| Compound | Space group | Theory | Volume per atom [Å^3/atom] | expt. |
|---|---|---|---|---|
| Zr2Al4C5 | R-3m | DFT-PBE | 12.1 | Zr2Al4C5 (R3m): volume = 11.86 Å³/atom (diffraction) |
| thiospinel Ni2CoS4 | Fd-3m | DFT-PBE | 14.8 | - |
| BaB6 | Pm-3m | DFT-r2SCAN | 11.1 | volume = 11.11 Å³/atom (diffraction) |
| BaV3S6 | P-31m | DFT-r2SCAN | 23.3 | - |
| Te2Cl | C2/m | DFT-r2SCAN | 34.4 | - |
| Na2TeO4 | Imma | DFT-HSE06 | 13.2 | Na2TeO4 (Pbcn): volume = 13.22 Å³/atom (diffraction) |
| Sc8Ru4Rh3 | Pm-3m | DFT-r2SCAN | 17.3 | - |
| MgCd2Fe3O8 | C2/m | r²SCAN+U | 11.8 | - |
| 2H-LiNbSe2 | P6_3/mmc | DFT-r2SCAN | 18.2 | - |
| Lu2O2Se | P6_3/mmc | rev-vdW-DF2 | 16.3 | - |
| SrFeTeO6 | C2 | r²SCAN+U | 13.7 | - |
| Th3UO8 | Cmmm | DFT-r2SCAN | 14.4 | - |
| Dy5Tl4 | Cmce | DFT-PBE | 29.1 | - |
| Li7AlSi | P3m1 | DFT-PBE | 15.8 | - |
| Ba3SiO3 | P42/mcm | DFT-r2SCAN | 22.0 | - |
| MgCr3HfN5 | P21/m | DFT-r2SCAN | 9.7 | - |
| KFeTi2O6 | Immm | DFT-r2SCAN | 13.4 | - |
| TlScS2 | P-3m1 | DFT-HSE06 | 23.6 | - |
| KNa2Au3Se3 | P21/m | r²SCAN+rVV10 | 25.4 | - |
| Nb2ReRu | Fm-3m | DFT-PBE | 16.2 | - |
| Sr2CoIrO6 | I4/m | DFT-r2SCAN | 12.0 | - |
| BeFe2(SO4)F4 | Amm2 | r²SCAN+U | 11.6 | - |
| GdLuO2Te | Cmce | DFT-r2SCAN | 19.0 | - |
| LiCaNiF6 | C2/c | r²SCAN+U | 11.9 | - |